Task: estimate the vdW-DF3-opt1 result for MoN in P63/mmc.
Answer: atomic volume 9.9 Å^3/atom
As measured, MoN (P63mc) has a volume of 10.01 Å³/atom (diffraction).